{"compound": "VMnKF6", "space_group": "P312, trigonal", "system": "-1% equibiaxial strain in (0001)", "method": "HLE16", "highest spin moment of any atom [Bohr magnetons]": 4.731}
{"compound": "Li10SiP2Se12", "space_group": "P42mc, tetragonal", "system": "ε_[100] = +0.5%, uniaxial", "method": "PBEsol", "conduction-band effective mass [m_0]": 0.43}
{"compound": "ScCu7O12", "space_group": "Im-3", "method": "MACE-MPA-0 (machine-learned potential)", "K_0 [GPa]": 180}
{"compound": "tetragonal CsO2", "method": "PBEsol", "cell volume per atom [Å³/atom]": 22.3, "expt.": "volume 24.55 Å³/atom (diffraction)"}
{"compound": "Zn3Pt4Mn", "space_group": "Pmmm, orthorhombic", "method": "r2SCAN", "magnetic moment [μB per atom]": 0.58}
{"compound": "Rh6CrLu", "space_group": "P4/mmm, tetragonal", "method": "LDA", "E_form [eV/atom]": -0.32}
{"compound": "RbHfBr3", "space_group": "P63/mmc", "method": "r2SCAN", "electronic DOS in a window of about ±0.2 eV centered on the Fermi energy [states/eV per atom]": 0.415}
{"compound": "UPb2", "space_group": "Cmmm", "method": "HSE06", "remark": "doubtful: it includes the strain energy of another functional's geometry", "E_form [eV/atom]": -0.28}
{"compound": "Zr3CdS", "space_group": "Cmcm, orthorhombic", "method": "HSE06", "theoretical E_gap [eV]": 0.00}
{"compound": "UO3", "space_group": "P6/mmm, hexagonal", "method": "rVV10", "hole conductivity effective mass (directional harmonic mean) [m_0]": 0.874, "G_VRH [GPa]": 32.46, "VRH Young's modulus [GPa]": 92.25, "second-order elastic constant C11 [GPa]": 278.4, "second-order elastic constant C12 [GPa]": 275.2}
{"compound": "VAg3SSe3", "space_group": "R3m, rhombohedral", "method": "MS2", "remark": "doubtful: it includes the strain energy of another functional's geometry", "E_form [eV/atom]": -0.28}
{"compound": "Li2CsI3", "space_group": "P-4m2, tetragonal", "method": "MN12-SX", "theoretical minimum vertical band gap [eV]": 4.626}
{"compound": "Zn2HgMgS3Se", "space_group": "Cm, monoclinic", "method": "PET-OMat-S (machine-learned potential)", "E_form [eV/atom]": -0.76}
{"compound": "ZrNi8", "space_group": "I4/mmm", "system": "no spin", "method": "LDA", "electronic DOS in a window of about ±0.4 eV centered on the Fermi energy [states/eV per atom]": 1.666}
{"compound": "Cu6NbY2", "space_group": "P6/mmm, hexagonal", "method": "PET-OMat-S (machine-learned potential)", "wavenumber of the lowest-lying optical phonon at the Brillouin zone centre (negative if imaginary) [cm^-1]": 90.16}
{"compound": "LaFBr2", "space_group": "R3m, rhombohedral", "system": "same cell size and shape as LaFI2", "method": "HSE06+D3", "remark": "doubtful", "conduction-band effective mass [m_0]": 1.22}